DFT results

tetragonal InScYN₃ in #107, (100) biaxial strain, ε = -2% by rev-vdW-DF2 (remark: doubtful) => average electron effective mass 0.29 m_0
tetragonal Sc₃Si₆N₁₁ in #100, constrained to the Y₃Si₆N₁₁ lattice by DFT-r2SCAN => computed smallest direct gap 2.917 eV
monoclinic Ti₂Sc₂O₇ in #12, +1.5% [100] uniaxial strain by DFT-PBEsol (remark: without LO-TO splitting) => maximum zone-center phonon frequency (no LO-TO splitting) 859 cm^-1
PbCdSe2 in Pmn21 by DFT-PBEsol => directionally averaged hole effective mass (harmonic mean) 0.495 m_0
high-temperature clinoenstatite (magnesium metasilicate), (001) biaxial strain, ε = -1.5% by DFT-r2SCAN => computed smallest direct gap 5.679 eV; vs experiment: unstrained MgSiO3 (enstatite, Pbca): band gap 8.8 eV (300 K, normal-incidence specular reflectance)
tetragonal Nb₂CaBaO₆ in #123, -3% (001) biaxial strain, out-of-plane dimension fixed by DFT-PBEsol => nearest-neighbor distance averaged over all atoms 2.127 Å, shortest Nb nearest-neighbour distance 1.956 Å, distance from niobium to the furthest atom in its first coordination sphere 2.060 Å
Pb2LaNbO6 in Pmm2, -3% uniaxial strain along [001] by DFT-PBE => average electron effective mass 0.41 m_0
monoclinic Ga₂In₄P₃As₃ in #8 by HSE06+D3(BJ) => computed band gap Eg 1.03 eV
V3MoO6 in R3, +2.4% biaxial strain in the (0001) plane by SCAN => density of states within about 0.2 eV of the Fermi energy 0.677 states/eV per atom, spin polarisation in the vicinity of the Fermi level 31.34 %, highest spin moment of any atom 1.934 μ_B
cubic barium difluoride, (110) biaxial strain, ε = -2% by DFT-PBE => lowest q = 0 optical phonon frequency ν_opt (minus sign if imaginary) 170.2 cm^-1, mean clamped-ion dielectric constant 2.338; vs experiment: unstrained BaF2 (Fm-3m): electronic permittivity 2.18
tetragonal NbVO₄ in #119, (001) biaxial strain, ε = +0.5% by DFT-PBEsol => computed band gap Eg 0.00 eV
orthorhombic B₃N₂P in #44 by DFT-r2SCAN (remark: doubtful) => directionally averaged hole effective mass (harmonic mean) 0.354 m_0
orthorhombic perovskite barium metatitanate by DFT-PBEsol (remark: without LO-TO splitting) => maximum zone-center phonon frequency (no LO-TO splitting) 520 cm^-1; vs experiment: highest zone-centre phonon 532 cm⁻¹ (Raman scattering)
hexagonal Al₃CoHf₂ in #194 by DFT-PBE => formation energy per atom -0.49 eV per atom
trigonal WMoSSe₃ in #156, -1.5% [0001] uniaxial strain by B3LYP => computed band gap Eg 1.58 eV
hexagonal Cu₂OSe in #187, under 6 GPa by DFT-PBE => volume 15.1 Å3/atom
1T-stannic selenide in #164, -0.75% [1-100] uniaxial strain by PET-OMat-S+D3(BJ) (machine-learned potential) => volume 25.7 Å3/atom; vs experiment: unstrained SnSe2 (P-3m1): volume 25.74 Å³/atom (diffraction)
orthorhombic ZnHgCdSe₃ in #20 by Stillinger-Weber (force field) => bulk modulus B 57 GPa
CsCl-type ruthenium monosilicide, uniaxial ε_[001] = -4.5%, ε⊥ = 0 by PET-MAD-S 1.6 (machine-learned potential) => lowest q = 0 optical phonon frequency ν_opt (minus sign if imaginary) 284.4 cm^-1
tetragonal CuNaF₂ in #123 by DFT (LDA) => avg. Fermi velocity vF 1.941 10⁵ m/s, Hill-averaged shear modulus GH 20.88 GPa, VRH Young's modulus 58.10 GPa, C11 107.3 GPa, C12 92.37 GPa, C13 62.50 GPa
monoclinic Zn₅CdS₆ in #8, (100) biaxial strain, ε = +1.6% by PET-OMat-S (machine-learned potential) => volume 21.5 Å3/atom
trigonal AlNi₂Ag in #156 by DFT-PBE => cell length a 2.744 Å, unit-cell edge length c 8.363 Å, density ρ 7.681 g/cm^3, nearest-neighbor distance averaged over all atoms 2.528 Å, shortest Al nearest-neighbour distance 2.442 Å, distance from aluminum to the furthest atom in its first coordination sphere 2.836 Å
rhombohedral CrBa₂TeO₆ in #166 by PBE+U => cell length a 5.928 Å, unit-cell edge length c 29.80 Å
Nb2Mo3 in C2/m, +2% uniaxial strain along [100] by r²SCAN+D3(BJ) => density of states within about 0.2 eV of the Fermi energy 0.538 states/eV per atom